TaFe2 in P63/mmc, Nb substituting for Ta, 1 in 12 / GGA-PBE / unit-cell edge length a: 4.787 Å / cell length c: 7.848 Å / mean distance between the dopant and its 16 nearest neighbours: 2.842 Å / ΔV_atom/V_atom: 0.070 %
intermetallic Mo4Re in C2/m / GGA-PBEsol / unit-cell edge length a: 12.84 Å / unit cell dimension b: 4.406 Å / cell length c: 2.706 Å / mass per unit volume: 12.48 g/cc / mean nearest-neighbour distance: 2.683 Å / ∠(a, c) of the conventional cell: 98.05 deg
rock-salt CsH in Fm-3m, K substituting for Cs, 1 in 27 / GGA-PBEsol / unit-cell edge length a: 6.237 Å / mean distance between the dopant and its 6 nearest neighbours: 2.964 Å / ΔV_atom/V_atom: -1.089 %
GaAlAsSb in P3m1, Sn substituting for Al, 1 in 9 / GGA-PBEsol / unit-cell edge length a: 4.206 Å / cell length c: 6.885 Å / mean distance between the dopant and its 4 nearest neighbours: 2.730 Å / ΔV_atom/V_atom: 1.398 %
nickel palladium silicide Ni3PdSi4 in Pm, substitutional indium on the silicon site (In_Si) (site 4 of 4), 12.5% In doping / GGA-PBEsol / unit-cell edge length a: 5.442 Å / unit cell dimension b: 3.249 Å / cell length c: 5.901 Å / mean distance between the dopant and its 8 nearest neighbours: 2.636 Å / ΔV_atom/V_atom: 4.134 %
yttrium nickel phosphide YNi2P2 in I4/mmm / GGA-PBEsol / unit-cell edge length a: 3.829 Å / cell length c: 9.305 Å / mass per unit volume: 6.530 g/cc / mean nearest-neighbour distance: 2.386 Å / minimum nearest-neighbour distance: 2.247 Å [expt.: a = 3.859, c = 9.332 Å (powder)]
Co3O4 in Fd-3m, C substituting for O, 6.25% C / GGA-PBE (remark: doubtful: the cells may be in different spin or electronic states, so their differences needn't come from the stated change) / unit-cell edge length a: 8.095 Å / mean distance between the dopant and its 4 nearest neighbours: 1.868 Å / ΔV_atom/V_atom: 2.331 %
Ir3Ge7-type Mo3Sb7, substitutional tin on the antimony site (Sn_Sb) (7-fold site), 1 of 28 replaced / GGA-PBEsol / unit-cell edge length a: 9.544 Å / mean distance between the dopant and its 7 nearest neighbours: 2.946 Å / ΔV_atom/V_atom: 0.072 %
CdZn3Se2Te2 in Pm / r²SCAN / unit-cell edge length a: 5.968 Å / unit cell dimension b: 4.226 Å / cell length c: 8.551 Å
3R-WS2 in R3m / rev-vdW-DF2 / unit-cell edge length a: 3.172 Å / cell length c: 18.54 Å / mass per unit volume: 7.643 g/cc / mean nearest-neighbour distance: 2.416 Å / avg. distance from S to its 3 NNs: 2.416 Å [expt.: a = 3.16, c = 18.45 Å (3R), density = 7.73 g/cm³ (3R)]
titanium tungsten molybdenum silicide Ti2WMoSi4 in Pmm2, substitutional zirconium on the titanium site (Zr_Ti) (next to 6 Si, 2 Ti and 4 W), 1 of 8 replaced / GGA-PBEsol / unit-cell edge length a: 3.059 Å / unit cell dimension b: 8.039 Å / cell length c: 4.733 Å / mean distance between the dopant and its 12 nearest neighbours: 2.818 Å / ΔV_atom/V_atom: 1.579 %
pyrite-type PdSe2, substitutional silver on the palladium site (Ag_Pd), 1 of 8 replaced / GGA-PBEsol / unit-cell edge length a: 6.189 Å / mean distance between the dopant and its 6 nearest neighbours: 2.700 Å / ΔV_atom/V_atom: 1.801 %
Al4Se3S in P3m1, substitutional zinc on the aluminum site (Zn_Al) (site 2 of 4), 1 of 16 replaced / PBE+D3(BJ) / unit-cell edge length a: 3.711 Å / cell length c: 15.69 Å / mean distance between the dopant and its 4 nearest neighbours: 2.459 Å / ΔV_atom/V_atom: -1.495 %
intermetallic PdNiAgIn2 in P3m1 / GGA-PBEsol / unit-cell edge length a: 4.344 Å / cell length c: 5.399 Å / mass per unit volume: 9.458 g/cc / mean nearest-neighbour distance: 2.625 Å / minimum nearest-neighbour distance: 2.531 Å
hafnium zirconium titanium nitride HfZrTiN3 in I4mm / GGA-PBE / unit-cell edge length a: 3.168 Å / cell length c: 13.48 Å
ZrMoN2 in P-6m2, W substituting for Mo, 12.5% W / r²SCAN / unit-cell edge length a: 3.648 Å / cell length c: 4.451 Å / mean distance between the dopant and its 5 nearest neighbours: 2.099 Å / ΔV_atom/V_atom: 0.053 %
CaGaN in P4/nmm, C substituting for N, 1 in 8 / GGA-PBEsol / unit-cell edge length a: 3.543 Å / cell length c: 7.523 Å / average distance from the dopant atom to the nearest neighboring atom: 1.861 Å / ΔV_atom/V_atom: 1.381 %
Sb2Se3 in Pnma, I substituting for Se (2-fold site), 1 in 24 / PBE+D3(BJ) / unit-cell edge length a: 11.70 Å / unit cell dimension b: 4.037 Å / cell length c: 11.37 Å / mean distance between the dopant and its 2 nearest neighbours: 3.054 Å / ΔV_atom/V_atom: 2.005 %
Ta2AsP in Imm2 / GGA-PBEsol / unit-cell edge length a: 3.353 Å / unit cell dimension b: 3.392 Å / cell length c: 11.46 Å / mass per unit volume: 11.92 g/cc / mean nearest-neighbour distance: 2.538 Å / minimum nearest-neighbour distance: 2.510 Å
HfSn2GeO8 in Imm2 / GGA-PBE / unit-cell edge length a: 6.719 Å / unit cell dimension b: 6.745 Å / cell length c: 6.322 Å
cobalt nickel silicide Co3NiSi8 in Pm-3m, substitutional antimony on the silicon site (Sb_Si), 1 of 16 replaced / DFT-LDA / unit-cell edge length a: 5.354 Å / mean distance between the dopant and its 4 nearest neighbours: 2.395 Å / ΔV_atom/V_atom: 3.370 %
tungsten rhenium oxide W2ReO9 in Cmmm / GGA-PBEsol / unit-cell edge length a: 7.413 Å / unit cell dimension b: 12.76 Å / cell length c: 3.792 Å
ScBiO3 in R3c / r²SCAN / unit-cell edge length a: 5.759 Å / cell length c: 14.42 Å
W2SSe2Te in P3m1, substitutional arsenic on the selenium site (As_Se) (site 1 of 2), 1 of 8 replaced / r2SCAN+D3(BJ) / unit-cell edge length a: 3.331 Å / cell length c: 12.98 Å / mean distance between the dopant and its 3 nearest neighbours: 2.525 Å / ΔV_atom/V_atom: -0.736 %